Calculated properties

Sr2HfO4 in Pbam, (010) surface, 10.3 Å film; PBE0@PBE; calculated band gap: 5.05 eV
monoclinic Co-Pt-Ni compound CoPt$_{2}$Ni in P2/m, neutral Pt vacancy (V$_{Pt}$) (site 1 of 2), 32-atom cell, from the pure elements; r2SCAN (remark: doubtful: it includes the strain energy of another functional's geometry); formation energy: 1.81 eV
orthorhombic RuAsN in Pmn2$_{1}$, (100) slab, 4.2 Å film; MACE-MPA-0 (machine-learned potential); surface energy: 0.73 J/m2
cubic Au-Ga compound AuGa$_{2}$ in Fm$\bar{3}$m; revPBE; density of states within about 0.4 eV of the Fermi level: 0.299 states/eV per atom
cubic cadmium zinc indium oxide CdZnIn$_{4}$O$_{8}$ in F$\bar{4}$3m, neutral Cd self-interstitial (Cd$_{i}$), 28-atom cell, from the pure elements; PBE+D3 (remark: doubtful: it includes the strain energy of another functional's geometry); formation energy: 3.43 eV
Ag2In5, (001) film, about 7 Å thick ({210} on the underlying cubic axes); RPBE; work function: 3.97 eV
monoclinic SnGe$_{4}$STe$_{4}$ in Cm, (010) slab, 4.2 Å film; LDA; electron affinity: 4.20 eV
trigonal Pb$_{3}$SeTe$_{2}$ in P$\bar{3}$m1, neutral Pb-on-Te antisite (Pb$_{Te}$), 24-atom cell; r²SCAN0 (remark: doubtful: differences from other cells or methods may come from unequal k-meshes, smearings or other settings); net spin moment of the cell: 2 μB; largest spin moment on one atom: 0.398 μB
HfNBr, neutral Hf vacancy (V$_{Hf}$) in a sheet, 24-atom cell; PBEsol (remark: doubtful: the moment doesn't fit the electron count, so bands are partly filled on this k-mesh); net spin moment of the cell: 2.488 μB; largest spin moment on one atom: 0.325 μB
tetragonal Nb-Bi compound NbBi in I4$_{1}$md; PBE; lattice constant a: 3.848 Å; lattice constant c: 12.53 Å; density: 10.81 g/cm³; mean distance to the nearest neighbour: 2.886 Å; shortest distance between two atoms: 2.886 Å
cubic barium zinc molybdenum oxide Ba$_{2}$ZnMoO$_{6}$ in Fm$\bar{3}$m, (110) slab, 11.6 Å film; r2SCAN (remark: doubtful: it includes the strain energy of another functional's geometry); surface energy: 0.89 J/m2
L11 CuNi, (11$\bar{2}$0) slab, 6.2 Å film; optB88-vdW; surface energy: 2.52 J/m2
monoclinic Pt-Cu compound PtCu in C2/m, (100) slab, 10.6 Å film; PBEsol; density of states within about 0.2 eV of the Fermi level: 0.864 states/eV per atom
epsilon-InAu$_{3}$; LDA; lattice constant a: 4.677 Å; lattice constant b: 5.871 Å; lattice constant c: 5.114 Å; density: 16.69 g/cm³; mean distance to the nearest neighbour: 2.884 Å; shortest distance between two atoms: 2.881 Å [experimental value: a = 4.746, b = 5.864, c = 5.168 Å (X-ray diffraction, on the paper's own axes)]
chalcopyrite Ga$_{2}$PAs in I$\bar{4}$2d, (110) slab, 5.9 Å film; PBE+D3; ionization potential: 5.17 eV
tetragonal copper tin oxide CuSnO$_{2}$ in P4mm, 2D form, 1 layer; PBEsol (remark: doubtful); density of states within about 0.2 eV of the Fermi level: 0.298 states/eV per atom
Li2CPN in Fmm2; r2SCAN (remark: doubtful: it includes the strain energy of another functional's geometry); energy of mixing from Li2CN2 and Li2CP2 in the I4/mmm structure: 53.70 meV/atom
beta-Y$_{2}$Si$_{2}$O$_{7}$, (110) slab, 5.4 Å film; PBEsol; electron affinity: 2.42 eV
Cd2PCl in R3m; PBEsol; lattice constant a: 4.272 Å; lattice constant c: 20.52 Å; density: 4.473 g/cm³; mean distance to the nearest neighbour: 2.519 Å; shortest distance between two atoms: 2.437 Å
6H-SiC, Al on the Si site (Al$_{Si}$) (site 2 of 3), 1 in 24; SevenNet-0 (machine-learned potential); substitution energy: 0.82 eV
hexagonal tantalum niobium phosphide TaNb$_{2}$P$_{3}$ in P$\bar{6}$m2, neutral P-on-Nb antisite (P$_{Nb}$), 24-atom cell; optB88-vdW; density of states within about 0.4 eV of the Fermi level: 0.385 states/eV per atom
trigonal ZnMnOS in P3m1; PET-OMat-S (machine-learned potential); volume: 17.2 Å³/atom
ZrO2 in Pnma; r2SCAN; calculated smallest direct gap: 4.890 eV [experimental value: ZrO2 (monoclinic, P21/c): smallest direct gap = 5.3 eV (electron energy loss spectroscopy)]
trigonal zirconium telluride ZrTe$_{2}$ in P$\bar{3}$m1, 2D form, 3 layers; optB88-vdW; work function: 5.12 eV